LDA gives cubic SrCe₃Hg₄ [Im3̄m, #229] (remark: doubtful: it includes the strain energy of another functional's geometry) an energy relative to the composition-weighted average of CeHg and SrHg in their Pm3̄m forms of 15.64 meV atom⁻¹.
PBEsol gives CsRbLi4I6 [C2/m] (remark: without LO-TO splitting) a top zone-centre optical mode of 296 1/cm.
PBEsol predicts that orthorhombic InGaP₂ [Cmmm, #65] (remark: doubtful) has a static relative permittivity of 12.
HSE06 predicts that monoclinic Cs₂NaInCl₄ [P2/m, #10] has a calculated band gap of 3.7 eV.
SevenNet-0 (machine-learned potential) gives trigonal Cs₃FBr₂ [P3̄m1, #164] (remark: without LO-TO splitting) a top zone-centre optical mode of 149 1/cm.
MS-B86bl gives orthorhombic CaPtPb₂O₆ [Cmmm, #65] (+3% uniaxial deformation along [100]) a volume per atom of 15 Å³/atom.
r2SCAN+D4 predicts that triclinic CuAlCOCl₄ [P1̄, #2] (uniaxially strained by +1% along [100], zero transverse strain) (remark: doubtful: the cell may not be fully relaxed) has a calculated band gap of 4.1 eV.
PBEsol predicts that orthorhombic NbMoSi₂ [Imm2, #44] has a lowest Γ-point phonon frequency excluding acoustic modes (imaginary reported as negative) of 164.3 1/cm, an electron-phonon coupling parameter of 0.482 and an electronic mean free path ℓ at 300 K of 4.746 nm.
PBEsol gives Sr2Na2AsPO8 [Amm2] an average electronic part of the relative permittivity of 2.813 and a zero-frequency electronic refractive index (directional average) of 1.677.
r2SCAN gives rhombohedral Ir₂Cu₂Pd [R3̄m, #166] a volume per atom of 13 Å³/atom.
r2SCAN gives LiSnGaF6 [P312] a directionally averaged hole effective mass (harmonic mean) of 1.075 m_e.
RS-DDH gives cubic Rb₃TeH [Pm3̄m, #221] (lattice fixed to that of K₃TeH) a calculated minimum direct band gap of 4.410 eV.
PBEsol gives TiCuGe [P4/nmm] a density of states within about 0.2 eV of the Fermi energy of 0.483 states/eV per atom, a Hill shear modulus of 75.97 GPa, a Young's modulus (Voigt–Reuss–Hill average) of 195.1 GPa, an elastic constant C11 of 222.9 GPa, an elastic constant C12 of 115.5 GPa and an elastic constant C13 of 105.4 GPa.
DD-PBE0 gives monoclinic sodium bismuth titanate [C2/m, #12] a calculated band gap of 4.7 eV. In the lab, Na0.5Bi0.5TiO3 (alloy, R3c) shows an optical gap of 3.03 eV (ceramic, UV-visible).
PBEsol predicts that orthorhombic V₅Mo [Cmmm, #65] (remark: without LO-TO splitting) has a top zone-centre optical mode of 292 1/cm.
HISS predicts that orthorhombic Cs₄K₂Rb₂Se₃S [Fmm2, #42] has a transverse sound velocity v_t of the polycrystalline aggregate of 1.297 km s⁻¹ and a Debye temperature from elastic constants of 122.5 K.
PET-OMat-S (machine-learned potential) predicts that tetragonal Rh₅Cu [P4/mmm, #123] (pressure: 4 GPa) (remark: without LO-TO splitting) has a top zone-centre optical mode of 249 1/cm.
r2SCAN predicts that rhombohedral Ti₂Pt₂GeSn [R3m, #160] has a lowest Γ-point phonon frequency excluding acoustic modes (imaginary reported as negative) of 82.93 1/cm, an average electronic part of the relative permittivity of 18.09 and a zero-frequency electronic refractive index (directional average) of 4.254.
PET-OMat-S (machine-learned potential) predicts that hexagonal VRuNi [P6̄m2, #187] has a bulk modulus B_0 of 228 GPa.
PBEsol gives cubic MoCr₂Al [Fm3̄m, #225] an enthalpy of formation of 0.0 eV atom⁻¹.
LDA gives GeRu2O6 [P-31m] (remark: doubtful) a volume per atom of 10 Å³/atom.
vdW-DF3-opt1 gives Zn4SSeTe2 [I-42m] a directionally averaged hole effective mass (harmonic mean) of 0.201 m_e.
PBEsol+SOC gives hexagonal Cd₂MnS₃ [P6₃mc, #186] (under biaxial strain of +3% in the (112̄0) plane) (remark: not the ground state) a total magnetic moment per atom of 0.8 μ_B/atom.
LDA predicts that rhombohedral ZrTaFeAl₃ [R3m, #160] has a density of states within about 0.2 eV of the Fermi energy of 0.917 states/eV per atom, an electron spin polarization in an energy window around E_F of -9.07 % and a maximum site-projected spin moment of 1.221 μ_B.
HSE06 predicts that trigonal Ba₃SrTa₂O₉ [P3̄m1, #164] has a calculated minimum direct band gap of 5.124 eV.
WC gives hexagonal KAlPH [P6₃mc, #186] a calculated band gap of 2.2 eV.
PBEsol predicts that triclinic Mg₄Hg₂TeS₅ [P1, #1] has a volume per atom of 25 Å³/atom.
PET-OMAD-S (machine-learned potential) predicts that rock-salt tin selenide (+1.2% uniaxial deformation along [110]) has a volume per atom of 26 Å³/atom. When unstrained SnSe (Fm-3m) is measured, the volume is 27.27 Å³/atom (diffraction).
LDA gives RhBr3 [C2/m] (at 2 GPa) a calculated minimum direct band gap of 0.964 eV.
r2SCAN predicts that monoclinic SrSnHgO₂Br₂ [Cm, #8] (lattice fixed to that of SrSnHgO₂Cl₂) has a static relative permittivity of 14.
r2SCAN predicts that tetragonal Sc₂AgAl [P4/mmm, #123] (lattice fixed to that of Sc₂CuAl) has a mean nearest-neighbour distance of 2.873 Å and an average of the 8 shortest interatomic distances from the Ag site of 2.872 Å.
mBEEF predicts that hexagonal Ti₆HfAl [P6̄m2, #187] (under biaxial strain of -0.5% in the (0001) plane) has a density of states within about 0.2 eV of the Fermi energy of 0.812 states/eV per atom, a strain energy of 0.989 meV atom⁻¹ and a ⟨σ_∥⟩ (tension positive) of -1.068 GPa.